First-principles data

PBEsol+U+SOC gives BaEuRu₂Ir₂Ge₄ in #21 an average DOS within approximately ±0.4 eV of the Fermi level of 0.450 states/eV per atom, a maximum local spin moment of 6.674 μB and a largest magnitude of the atomic orbital moment μ_L of 0.047 μB.

r²SCAN predicts that Li₂MgSnSe₂Te₂ in #5 has a theoretical density of 4.090 g cm⁻³, a nearest-neighbor distance averaged over all atoms of 2.599 Å, an a of 13.79 Å, a lattice parameter b of 6.111 Å, a c of 6.081 Å and a lattice parameter β (conventional cell) of 115.4 deg.

PBEsol+DMFT gives the zirconium ruthenium silicide ZrRu₂Si in #225 ([001] axis strained uniaxially by -2%) a maximum long-time d-shell magnetic moment in the paramagnetic phase of 0.000 μB and a largest instantaneous d-shell magnetic moment of 1.434 μB.

rVV10 predicts that Nb2ZnCl6 in C2/m has an average DOS within approximately ±0.2 eV of the Fermi level of 0.294 states/eV per atom, a G_VRH of 18.39 GPa, a polycrystalline Young's modulus (Hill) of 47.12 GPa and a VRH Poisson's ratio of 0.281.

PET-MAD-S 1.6 (machine-learned potential) gives Ga₃AlAs₃Sb in #160 a G_VRH of 36.65 GPa, a polycrystalline Young's modulus (Hill) of 91.48 GPa, a C11 of 114.6 GPa, a C12 of 36.41 GPa, a C13 of 28.73 GPa and a C33 of 127.1 GPa.

GGA-PBEsol predicts that MgCd₃S₂Se₂ in #160 (biaxial ε_∥ = -2%, (0001) plane) (remark: without LO-TO splitting) has a highest Γ-point phonon frequency of 303 cm^-1.

OFR2 predicts that PtZn2Au in P4/mmm has a theoretical energy gap of 0.00 eV.

r²SCAN predicts that BAl₃P₃As in #25 has a polycrystalline longitudinal sound velocity of 7.797 km s⁻¹, a shear sound speed (polycrystalline) of 4.503 km s⁻¹ and a Θ_D (elastic) of 560.8 K.

GGA-PBEsol predicts that the Y-Zr-In compound YZrIn in #194 (remark: without LO-TO splitting) has a highest Γ-point phonon frequency of 180 cm^-1.

r2SCAN50 gives CsK3Au2P2 in Pm a theoretical smallest direct gap of 3.451 eV.

SevenNet-l3i5 (machine-learned potential) gives Y2OSeF2 in R-3m a C44 of 45.16 GPa, a VRH Poisson's ratio of 0.309, a polycrystalline longitudinal sound velocity of 5.527 km s⁻¹, a shear sound speed (polycrystalline) of 2.906 km s⁻¹ and a Θ_D (elastic) of 384.0 K.

SCAN gives rhombohedral Al4C3 in R-3m (-1.5% uniaxial strain along [1-100]) a theoretical smallest direct gap of 2.308 eV.

GGA-PBEsol gives HgZn₅Se₂Te₄ in #156 a C33 of 102.3 GPa, a C44 of 18.24 GPa, a VRH Poisson's ratio of 0.314, a polycrystalline longitudinal sound velocity of 3.650 km s⁻¹, a shear sound speed (polycrystalline) of 1.902 km s⁻¹ and a Θ_D (elastic) of 210.9 K.

r2SCAN+SOC gives the potassium platinum sulfide K₂PtS₂ in #71 an average volume per atom of 24.2 Å³/atom. In experiments on it, the volume is 23.82 Å³/atom (diffraction).

PBEsol+SOC gives the Fe-Al-Ga compound Fe₂Al₃Ga in #5 (biaxial ε_∥ = -0.5%, (001) plane) a theoretical energy gap of 0.16 eV.

MGGAC predicts that InTe (indium monotelluride) in #12 (cell parameters taken from InSe) has a theoretical energy gap of 1.07 eV. In the lab, unstrained InTe (tetragonal TlSe-type, I4/mcm) shows a band gap of 0.4 eV (77 K, scanning tunnelling spectroscopy).

SevenNet-0 (machine-learned potential) predicts that the lanthanum yttrium niobium oxide LaYNb₂O₈ in #82 has an average volume per atom of 13.7 Å³/atom.

r²SCAN gives Au₂CdSiS₄ in #31 a theoretical smallest direct gap of 2.058 eV.

r²SCAN gives Hf₂Si₃C₄Ge in #160 (P = 6 GPa) a frequency of the lowest Γ-point optical mode (negative values denote imaginary frequencies) of 38.89 cm^-1.

r2SCAN+rVV10 predicts that the Fe-Pt-Hg compound FePt₂Hg in #123 (cell parameters taken from FePt₂Zn) has a total magnetic moment per atom of 0.94 Bohr magnetons per atom.

r2SCAN+rVV10+SOC gives NaLiPbGeS₄ in #82 a hole effective mass (harmonic mean over directions) of 0.727 m₀.

DD-r2SCANH gives the beryllium cadmium oxide BeCdO₂ in #122 (P = 12 GPa) a theoretical smallest direct gap of 4.203 eV.

GGA-PBEsol predicts that HfTiBS in P63mc has an incompressibility of 161 GPa.

PET-OMAD-S (machine-learned potential) gives Ba2CaS3 in P-3m1 a heat of formation of -2.11 eV/atom.